Simulation summary

Formula	Symmetry	Theory	Remark	Volume [Å³/atom]	expt.
Hf2TiCN2	#164	PBE	-	11.3	-
Al4InP3Sb2	#8	r2SCAN	-	24.8	-
CuAlSnO4	#74	PBEsol	-	11.1	-
Hf3Si3N8	R3	PET-OMAD-S (machine-learned potential)	-	11.6	-
Sn2GeCSi8	#8	GFN1-xTB (tight binding)	-	22.1	-
BaAg2S2	#164	SevenNet-0 (machine-learned potential)	-	24.7	volume = 23.97 Å³/atom (diffraction)
orthorhombic NiGe	Pnma	MACE-MPA-0 (machine-learned potential)	-	13.7	volume = 13.40 Å³/atom (diffraction)
anatase HfO2	I41/amd	MACE-MPA-0 (machine-learned potential)	-	14.2	HfO2 (P21/c): volume = 11.53 Å³/atom (diffraction)
Zn6SeSTe4	#21	Stillinger-Weber (force field)	-	26.0	-
Si2N2O	Cmc21	r2SCAN+rVV10	-	11.8	volume = 11.81 Å³/atom (diffraction)
ZrN	P63/mmc	PBEsol	-	12.3	ZrN (Fm-3m): volume = 11.99 Å³/atom (diffraction)
Co4AlFe3	Im-3m	PBE	-	11.5	-
stishovite (SiO2)	-	BKS (force field)	-	7.6	volume = 7.75 Å³/atom (diffraction)
CdZnSeTe	#160	Stillinger-Weber (force field)	-	28.1	-
V4SnGe3H4	#187	MACE-MPA-0 (machine-learned potential)	doubtful: it relaxed to a cell whose proportions differ from the given one's by over 8%	11.1	-
NiW	P4/mmm	r2SCAN	-	13.1	-